Computed values

## In, thin (110)-oriented layer, about 10 Å thick, with Li for the outermost In
DFT-PBE results
work function Φ: 3.27 eV

## PtSe3TeTi (Cm), isolated sheet, 4 layers
DFT (r2SCAN) results
remark: doubtful
work function Φ: 4.62 eV

## TiNbSi4 (titanium niobium silicide) (F222), (110) surface plane, 8.4 Å film
DFT-PBE results
work function Φ: 4.19 eV

## TiPdSi2 (titanium palladium silicide) (Pmc2_1), (010) surface plane, 9.5 Å film
DFT-PBEsol results
work function Φ: 4.71 eV

## TaMo2 intermetallic (Fmmm), (110) surface plane, 3.9 Å film
DFT-PBE results
work function Φ: 4.18 eV

## (11-20)-oriented NiAs-type CrTe surface, 6.2 Å film
WC results
work function Φ: 4.31 eV

## (11-20)-oriented B82-AlZr2 surface (P6_3/mmc), 4.9 Å film
DFT-PBEsol results
work function Φ: 3.91 eV

## ZrVSe4 (zirconium vanadium selenide) (Pc), (010) surface plane, 19.0 Å film
DFT (r2SCAN) results
work function Φ: 5.51 eV

## MgAl intermetallic (R-3m), (10-10) surface plane, 6.1 Å film
DFT-PBEsol results
work function Φ: 3.91 eV

## MoTe2 (molybdenum telluride) (P2_1/m), isolated sheet, 1 layer
r²SCAN+rVV10 results
work function Φ: 4.58 eV
observed: MoTe2 (1T' (monoclinic), P21/m): work function 4.5 eV (film, UPS)

## (110)-oriented Nb surface (Im-3m), 14.0 Å film
DFT-PBE results
work function Φ: 4.51 eV
observed: work function 4.63 eV ((110) face)

## WGeSi, (110) film, about 9 Å thick
DFT-PBE results
work function Φ: 4.37 eV

## CrSi (P213), (001) surface, 6.9 Å film
DFT-PBE results
remark: doubtful
work function Φ: 4.31 eV
observed: CrSi (P213): work function 3.47 eV (298 K)

## HfNbO4 (hafnium niobium oxide) (Pmmn), (100) surface plane, 5.4 Å film
r²SCAN+SOC results
work function Φ: 3.31 eV

## VSn2S6 (vanadium tin sulfide) (C2/m), isolated sheet, 1 layer
DFT-PBE results
work function Φ: 5.94 eV

## (110)-oriented B2 MnNi surface (Pm-3m), 8.3 Å film
vdW-DF-cx results
work function Φ: 4.39 eV